At the PBEsol level, rhombohedral Pt1 S6 Se2 Sn3 (space group R-3m, no. 166) shows a conduction-band effective mass of 0.69 mₑ.

At the HSE06@PBE level, a trigonal ordered Cd0.5Zn0.5Se(11-20) slab (space group P3m1, no. 156) (d_slab = 12.4 Å) shows a calculated energy gap of 2.3 eV. When bulk Cd0.5Zn0.5Se (alloy, F-43m) is measured, the band gap is 2.1 eV (experimental value quoted from Adachi's 2009 compilation).

According to RPBE, R-Nb2O5 (remark: doubtful: it includes the strain energy of another functional's geometry) has a formation energy from the elements of -2.6 eV atom⁻¹. Experimentally, Nb2O5 (high-temperature form, P2/m) has a formation enthalpy of -454 kcal/mol (298 K).

At the PET-OMat-S (machine-learned potential) level, the (11-20) surface of Al2NP (space group R3m) (5.2 Å film) shows a surface energy γ of 0.8 J m⁻².

At the PBEsol level, orthorhombic Mo1 Nb1 O10 V1 W1 (space group Pmm2, no. 25) shows a calculated density of 5.131 g/cm3, a mean distance to the closest neighbouring atom of 1.772 angstrom, a length of lattice vector a of 6.879 angstrom, a lattice parameter b of 6.890 angstrom, a unit-cell edge length c of 3.985 angstrom and an avg. NN distance (V) of 1.635 angstrom.

According to PBEsol, the point defect Ni_Co (site 4 of 4) in tetragonal Co9 Ta2 Ti1 (space group P4/mmm, no. 123) (dopant: Ni, 5.56%) has an electronic density of states near the Fermi level (within about 0.4 eV) of 1.126 states/eV per atom.

At the HSE06 level, a two-dimensional crystal of monoclinic S1 Sb2 Se1 Te1 (space group P21/m, no. 11) (1-layer-thick film) shows an ionization potential (IP) of 5.4 eV.

According to PBEsol, a tetragonal Co1 Mn2 Ni1(110) slab (space group P4/mmm, no. 123) (d_slab = 4.0 Å) has a surface energy γ of 2.4 J m⁻².

At the r²SCAN level, the point defect P_C (site 2 of 2) in rhombohedral C3 N1 Zr4 (space group R-3m, no. 166) (1 out of 12) (remark: doubtful: it includes the strain energy of another functional's geometry) shows a substitution energy of 0.6 eV.

According to r2SCAN+D4, an α-Bi(0001) slab (d_slab = 15.5 Å) (remark: doubtful) has a work function Φ of 4.1 eV. Experimentally, Bi (R-3m) has a work function of 4.25 eV (photoelectric).

At the PBEsol level, the (11-20) surface of Hg4ZnSeTe4 (space group R3m) (6.7 Å film) shows a mean distance to the closest neighbouring atom of 2.672 angstrom, a geometric slab thickness excluding atomic radii of 5.050 angstrom and a minimum interatomic distance of 2.576 angstrom.

According to PBEsol, S substituting for N (next to 2 Nb and 4 Ta) in Ta3NbN4 (space group Cmm2) (25% S) has a calculated highest occupied to lowest unoccupied eigenvalue gap of 0.000 eV.

According to LDA, the point defect V_Li⁰ in a sheet of H1 Li1 O1 (periodic cell with 24 atoms) has a total magnetization of the cell of 1 μB and a maximum atom-resolved spin moment of 0.178 μB.

According to PBEsol, the (001) surface of MgCuAl2 (space group Cmcm) (7.0 Å film) has a mean distance to the closest neighbouring atom of 2.480 angstrom, a geometric slab thickness excluding atomic radii of 6.046 angstrom and a minimum interatomic distance of 2.413 angstrom.

According to SCAN, the point defect Hf_La in rhombohedral Al2 La1 O6 Y1 (space group R32, no. 155) (1 out of 4) (remark: doubtful: it includes the strain energy of another functional's geometry) has a substitution energy of 4.5 eV.

According to r²SCAN, MgCuO2 (space group Amm2) has a formation energy from the elements of -1.8 eV atom⁻¹.

According to MACE-MPA-0+D3(BJ) (machine-learned potential), a two-dimensional crystal of paraguanajuatite (Bi2Se3) (3 ML) has a cleavage energy of 0.4 J m⁻².

At the HSE03 level, the point defect S_Se⁰ in orthorhombic ordered CdS0.5Se0.5 (space group Pmn21, no. 31) (periodic cell with 32 atoms) shows a calculated largest gap near EF of 1.762 eV and a calculated highest occupied to lowest unoccupied eigenvalue gap of 1.762 eV.

According to r2SCAN+rVV10, a monoclinic Ge2 Si4 Ta3(001) slab (space group C2, no. 5) (d_slab = 13.3 Å) has a work function Φ of 4.4 eV.

According to PBEsol, the point defect As_Sb⁰ (site 2 of 2) in orthorhombic ordered GaAs0.25Sb0.75 (space group Amm2, no. 38) (32 atoms per supercell, pure elements as reference) (remark: doubtful: it includes the strain energy of another functional's geometry) has a formation energy E_f of -0.2 eV.

According to PBEsol+D3, Ga substituting for Si in β-cristobalite SiO2 (space group I-42d) (under +1% of biaxial strain in the (001) plane, 1 in 8) has a substitution energy of 5.5 eV.

At the vdW-DF-cx level, a neutral S vacancy in CaSO4 (space group Pmn21) (24-atom cell, from the pure elements) (remark: doubtful: it includes the strain energy of another functional's geometry) shows a formation energy E_f of 12.4 eV.

According to mBJ, the point defect V_Si⁰ in orthorhombic ordered Ge0.5Si0.5O2 (space group Cmmm, no. 65) (periodic cell with 24 atoms) has a total magnetization of the cell of 4 μB and a maximum atom-resolved spin moment of 0.590 μB.

At the HSE06 level, a sheet of rhombohedral graphite (C) (space group R-3m) (3 layers) (remark: doubtful) shows a work function Φ of 4.3 eV. Experimentally, C (P63/mmc) has a work function of 4.8 eV (film, 7 layers, Kelvin probe force microscopy in ultra-high vacuum).

At the LDA level, the point defect Cl_Se in trigonal Se2 V1 (space group P-3m1, no. 164) (1 out of 18) shows an electronic density of states near the Fermi level (within about 0.4 eV) of 0.612 states/eV per atom and a maximum atom-resolved spin moment of 0.000 μB.

At the PET-OMAD-S (machine-learned potential) level, orthorhombic Ag1 Ir1 Si2 (space group Pmn21, no. 31) shows a minimum optical phonon frequency ω_min at the Γ point (imaginary modes negative) of 76.76 cm^-1.

According to PBEsol, a hexagonal Hf2 S1(10-10) slab (space group P63/mmc, no. 194) (d_slab = 8.8 Å) has an electronic density of states near the Fermi level (within about 0.2 eV) of 0.907 states/eV per atom.

At the PBE level, the (110) surface of BaWO4 (space group I41/amd) (5.7 Å film) shows an ionization potential (IP) of 6.6 eV.

At the PBE level, a monoclinic O3 Pb1 Se1(001) slab (space group P21/m, no. 11) (d_slab = 12.8 Å) shows an electron affinity of 2.5 eV.

At the PBE level, a neutral Cu interstitial in SnPN3 (space group Amm2) (30-atom cell) shows a largest displacement of a host atom of 0.380 angstrom.

At the PBEsol level, the (0001) surface of 4H-Ge (space group P63/mmc) (19.7 Å film, hydrogen-capped) shows an electron affinity of 4.2 eV.

At the PBE level, a sheet of Hf3ZrSeS7 shows a calculated energy gap of 1.1 eV.